crystal & space group & system & observed & theory & remark & result \\
\hline
AgInSiTe4 & I-4 & - & - & DD-r2SCANH & - & theoretical smallest direct gap 2.026 eV \\
WNi3Zn2 & P4/mmm & - & - & AM05 & - & density of states within about 0.2 eV of the Fermi level 0.538 states/eV per atom \\
Sc$_{2}$ZnGeN$_{4}$ & No. 82 & +2.4% biaxial strain in the (110) plane & - & HISS & - & theoretical band gap 4.38 eV \\
calcium magnesium selenide (CaMgSe$_{2}$) & No. 123 & -1.5% biaxial strain in the (100) plane & - & r2SCAN & - & volume 23.1 Å³/atom \\
scandium aluminum nitride (ScAl$_{3}$N$_{4}$) & No. 156 & +0.5% biaxial strain in the (0001) plane & - & PBEsol & - & volume 11.4 Å³/atom \\
aluminum gallium phosphide (AlGa$_{3}$P$_{4}$) & No. 156 & +3.6% shear strain between [0001] and [1-100] & - & PBEsol & - & lowest optical phonon at the zone centre (negative if imaginary) 61.64 cm⁻¹ \\
Cd$_{5}$SnS$_{4}$Te$_{2}$ & No. 156 & - & - & PET-OMat-S (machine-learned potential) & without LO-TO splitting & highest zone-center phonon 266 cm-1 \\
intermetallic TaCuCo$_{4}$ & No. 216 & - & - & r2SCAN & without LO-TO splitting & highest zone-center phonon 402 cm-1 \\
Ge2MgSe2Te & Immm & - & - & evGW0@r2SCAN & - & theoretical smallest direct gap 1.240 eV \\
hafnium sulfide (HfS$_{2}$) & No. 227 & - & HfS2 (1T, P-3m1): highest zone-centre phonon 340.2 cm⁻¹ (300 K, Raman scattering) & PBEsol & without LO-TO splitting & highest zone-center phonon 328 cm-1 \\
intermetallic Y$_{3}$LiCu$_{2}$ & No. 123 & - & - & HSE12 & - & lowest optical phonon at the zone centre (negative if imaginary) 64.64 cm⁻¹ \\
RbSrSb & P4/nmm & - & - & HLE17 & - & hole mass (harmonic mean over directions) 1.344 m_e \\